Simulation summary

1. Ba2MoO4 in I4/mmm: r2SCAN meta-GGA lattice constant a 3.992 Å, lattice constant c 13.62 Å, density 6.650 g/cm³, mean distance to the nearest neighbour 2.226 Å, mean distance from O to its nearest neighbour 2.049 Å
2. RhSbS in P213: HSE06 hybrid DFT lattice constant a 6.020 Å, density 7.815 g/cm³, mean distance to the nearest neighbour 2.458 Å, shortest distance between two atoms 2.446 Å; vs experiment: a = 6.028 Å (X-ray diffraction), density = 7.79 g/cm³ (pyrite type, 298 K, ordered, X-ray density)
3. Ba2MgAu3Zn4 in P-4m2, Cd substitutional on Mg, 1 out of 4: r2SCAN meta-GGA lattice constant a 4.490 Å, lattice constant c 11.44 Å, mean distance from the doped site to its 4 nearest neighbours 2.707 Å, change in volume per atom 0.037 %
4. NbAsTe in C2/m, Mo substitutional on Nb, 1 out of 10: r2SCAN meta-GGA lattice constant a 6.503 Å, lattice constant b 12.97 Å, lattice constant c 3.671 Å, mean distance from the doped site to its 9 nearest neighbours 2.802 Å, change in volume per atom -0.346 %
5. Zr4GaSi, film, in (101) orientation,, slab thickness of about 8 Å, surface indexed in the ordered cell: DFT (PBEsol) lattice constant a 6.584 Å, lattice constant b 8.473 Å, mean distance to the nearest neighbour 2.734 Å, height between the outermost atoms 6.694 Å
6. La2CuSi2 in C2/m: r2SCAN meta-GGA lattice constant a 11.23 Å, lattice constant b 4.263 Å, lattice constant c 10.84 Å
7. Ba8AgAs5 in I-4: r2SCAN meta-GGA lattice constant a 10.06 Å, lattice constant c 9.981 Å
8. Cd4HgS3Te2 in Cm, Sb substitutional on Te (site 1 of 2), 1 out of 6: r2SCAN meta-GGA lattice constant a 7.494 Å, lattice constant b 4.327 Å, lattice constant c 18.12 Å, mean distance from the doped site to its 4 nearest neighbours 2.742 Å, change in volume per atom -0.337 %
9. Ru7B3 in P63mc, Cd substituting for Ru (site 1 of 3), 1 in 28: r2SCAN meta-GGA lattice constant a 7.512 Å, lattice constant c 4.694 Å, mean distance from the doped site to its 3 nearest neighbours 2.387 Å, change in volume per atom 1.188 %
10. ScAlGe in P4/nmm: r2SCAN meta-GGA lattice constant a 3.876 Å, lattice constant c 7.161 Å, density 4.463 g/cm³, mean distance to the nearest neighbour 2.756 Å, shortest distance between two atoms 2.741 Å
11. ordered ScSe0.5S0.5 in R3m: r2SCAN meta-GGA lattice constant a 3.685 Å, lattice constant c 19.40 Å
12. Y4Rh2Au, film, in (10-11) orientation,, slab thickness of about 12 Å, surface indexed in the ordered cell: DFT (PBEsol) lattice constant a 4.829 Å, lattice constant b 15.97 Å, mean distance to the nearest neighbour 2.806 Å, height between the outermost atoms 11.26 Å